Simulation summary

| Compound | Space group | System | Functional | Result | experimental value |
|---|---|---|---|---|---|
| ordered Rb₀.₅K₀.₅F | #225 | - | SOGGA | formation energy from the elements -2.57 eV atom⁻¹ | - |
| PbBaS₂ | #6 | - | HSEsol | calculated band gap Eg 1.71 eV | - |
| GaBa₃O₅ | #140 | - | PBEsol | mean atomic volume 16.7 Å³/atom | - |
| In | #139 | - | PBEsol | calculated band gap Eg 0.00 eV | band gap 0 eV (a metal, no gap) |
| Nb5Mo3 | P4/mmm | at 1.5 GPa | HSE06 | calculated band gap Eg 0.00 eV | - |
| TaLiF₆ | #225 | on the lattice of LiVF6 | PBE0 | calculated Eg^dir 9.194 eV | - |
| Y₃Sc₅N₈ | #99 | - | r2SCAN | formation energy from the elements -2.04 eV atom⁻¹ | - |
| AlBrI₂ | #8 | - | r²SCAN+D3(BJ) | mean atomic volume 38.3 Å³/atom | - |